Simulation summary

FeNiSi (Pnma) by r²SCAN → V/N 11.4 Å3/atom
BaMnCuP2 (I-4m2, tetragonal) by r2SCAN+rVV10 → V/N 20.0 Å3/atom
AlOF (aluminum fluoride oxide) (Pmmn, orthorhombic) by r2SCAN+D4 → V/N 9.8 Å3/atom
fluorite-type nickel disilicide by r²SCAN → V/N 13.0 Å3/atom [lab value: volume = 13.17 Å³/atom (diffraction)]
ThNi (Pnma, orthorhombic) by GGA-PBE → V/N 21.6 Å3/atom [lab value: volume = 21.61 Å³/atom (diffraction)]
HgZnPo2O6 (R3, rhombohedral) by r2SCAN+D4 → V/N 14.1 Å3/atom
NaZnAsO4 (P63) by HSE06+D3 → V/N 13.6 Å3/atom
Fe3Si4O10Cl2 (P-1) by r2SCAN+U+rVV10 → V/N 12.2 Å3/atom
Cs2PdBr4 (cesium tetrabromopalladate) (I4/mmm, tetragonal) by r2SCAN+rVV10 → V/N 40.8 Å3/atom
CeRu2OsB2 (Cmmm, orthorhombic) by r2SCAN+rVV10 → V/N 13.1 Å3/atom
Ba2PdTe (R-3m, rhombohedral) by r2SCAN+rVV10 → V/N 38.4 Å3/atom
TlScSe2 (P-3m1, trigonal) by r2SCAN+rVV10 → V/N 25.9 Å3/atom